HSE predicts that Zn substituting for Li (site 2 of 2) in Li3AlGa2O6 in C2/m (1 in 12) has a calculated largest gap near EF of 5.420 eV and a calculated energy of the lowest unoccupied state relative to the highest occupied state of 0.000 eV. HSE gives an As(Te) center (site 4 of 5) in triclinic Ge₆STe₅ in P1 (1 in 10) a calculated largest gap near EF of 0.274 eV and a calculated energy of the lowest unoccupied state relative to the highest occupied state of 0.000 eV. PBEsol+D3(BJ) predicts that Cs2TeI4 in I4/mmm has a calculated largest gap near EF of 1.466 eV and a calculated energy of the lowest unoccupied state relative to the highest occupied state of 1.466 eV. HSE12s gives Li2EuGeS4 in I-42m a calculated largest gap near EF of 2.980 eV, a calculated energy of the lowest unoccupied state relative to the highest occupied state of 2.980 eV and a largest single-site spin moment (m_max) of 6.976 Bohr magnetons. When it is measured, the band gap is 2.54 eV. r²SCAN gives monoclinic Zn₂SeTe in Cm a calculated largest gap near EF of 1.447 eV and a calculated energy of the lowest unoccupied state relative to the highest occupied state of 1.447 eV. In the lab, ZnSe0.5Te0.5 (alloy, F-43m) shows a band gap of 2.3 eV. r²SCANh predicts that monoclinic PdSiS₃ in C2/m has a calculated largest gap near EF of 2.051 eV and a calculated energy of the lowest unoccupied state relative to the highest occupied state of 2.051 eV. r²SCAN0 predicts that a neutral Sb(Al) center (site 2 of 3) in rhombohedral gallium aluminum antimonide (GaAl₅Sb₆) in R3 (48-atom cell) has a calculated largest gap near EF of 1.425 eV and a calculated energy of the lowest unoccupied state relative to the highest occupied state of 1.425 eV. vdW-DF-cx predicts that tetragonal Zr₃GeO₈ in I-42m has a calculated largest gap near EF of 4.007 eV and a calculated energy of the lowest unoccupied state relative to the highest occupied state of 4.007 eV. DD-r²SCANH predicts that Na2HgSe2 in I4/mmm has a calculated largest gap near EF of 2.620 eV and a calculated energy of the lowest unoccupied state relative to the highest occupied state of 2.620 eV. HSE gives a neutral Zn(Ti) center in tetragonal zinc titanium nitride (ZnTiN₂) in I-42d (40-atom cell) a calculated largest gap near EF of 2.303 eV, a calculated energy of the lowest unoccupied state relative to the highest occupied state of 0.523 eV, a total spin moment ms of the cell of 2 Bohr magnetons and a largest single-site spin moment (m_max) of 0.310 Bohr magnetons. HSE gives monoclinic Si₁₀C₉Br in Cm (far pair) a calculated largest gap near EF of 0.687 eV and a calculated energy of the lowest unoccupied state relative to the highest occupied state of 0.000 eV. evGW@r²SCAN predicts that MgIn2GeO6 in R3 has a calculated largest gap near EF of 4.197 eV and a calculated energy of the lowest unoccupied state relative to the highest occupied state of 4.197 eV. HSE gives a Se(O) center (3-fold site) in orthorhombic cadmium tin oxide (CdSnO₃) in Pnma (4.17% Se) a calculated largest gap near EF of 1.653 eV and a calculated energy of the lowest unoccupied state relative to the highest occupied state of 1.653 eV. Measurements on undoped CdSnO3 (Pnma) find a band gap of 3.0 eV (powder). HSE predicts that orthorhombic calcium zinc oxide (Ca₃ZnO₄) in Pmn2₁ has a calculated largest gap near EF of 3.976 eV and a calculated energy of the lowest unoccupied state relative to the highest occupied state of 3.976 eV. r²SCAN+D3(BJ)-ATM gives a neutral Zr(Hf) center (site 1 of 2) in trigonal hafnium zirconium titanium selenide (Hf₂Zr₂TiSe₁₀) in P3m1 (45-atom cell) a calculated largest gap near EF of 0.337 eV and a calculated energy of the lowest unoccupied state relative to the highest occupied state of 0.337 eV. WC gives a Ru(Ge) center in hexagonal-diamond Ge (1 in 48) a calculated largest gap near EF of 0.479 eV and a calculated energy of the lowest unoccupied state relative to the highest occupied state of 0.479 eV. TM gives HfSSe in P1 a calculated largest gap near EF of 0.796 eV and a calculated energy of the lowest unoccupied state relative to the highest occupied state of 0.796 eV. HSE gives tetragonal cesium sodium magnesium antimonide (CsNaMg₂Sb₂) in P4mm a calculated largest gap near EF of 1.412 eV and a calculated energy of the lowest unoccupied state relative to the highest occupied state of 1.412 eV. r²SCAN predicts that Br substituting for Se in chalcopyrite CuAlSe2 in I-42d (1 in 16) has a calculated largest gap near EF of 0.911 eV and a calculated energy of the lowest unoccupied state relative to the highest occupied state of 0.000 eV. Experiment gives undoped CuAlSe2 (chalcopyrite, I-42d) a band gap of 2.7 eV (298 K). HSE12 predicts that Zn3N2 in Ia-3 has a calculated largest gap near EF of 1.283 eV and a calculated energy of the lowest unoccupied state relative to the highest occupied state of 1.283 eV. Measurements on Zn3N2 (Ia-3) find an optical gap of 1.52 eV (film, direct transition assumed, optical absorption). r²SCAN predicts that orthorhombic indium gallium phosphide (In₆GaP₇) in Imm2 has a calculated largest gap near EF of 1.100 eV and a calculated energy of the lowest unoccupied state relative to the highest occupied state of 1.100 eV. HSE predicts that rhombohedral lithium lanthanum iron oxide (LiLa₂FeO₆) in R-3 (remark: not the ground state) has a calculated largest gap near EF of 2.656 eV, a calculated energy of the lowest unoccupied state relative to the highest occupied state of 2.656 eV and a largest single-site spin moment (m_max) of 2.712 Bohr magnetons. HSE predicts that a P(O) center in orthorhombic LaGaOS₂ in Pbcm (1 in 8) has a calculated largest gap near EF of 1.786 eV, a calculated energy of the lowest unoccupied state relative to the highest occupied state of 1.060 eV, a total spin moment ms of the cell of 1 Bohr magnetons and a largest single-site spin moment (m_max) of 0.344 Bohr magnetons. Experiment gives undoped LaGaOS2 (Pbcm) a band gap of 3.0 eV (diffuse reflectance). r²SCANh+SOC predicts that a neutral Vac(S) center (site 2 of 3) in rhombohedral Sn₃PtS₇Te in R3m (24-atom cell) has a calculated largest gap near EF of 1.277 eV and a calculated energy of the lowest unoccupied state relative to the highest occupied state of 1.277 eV.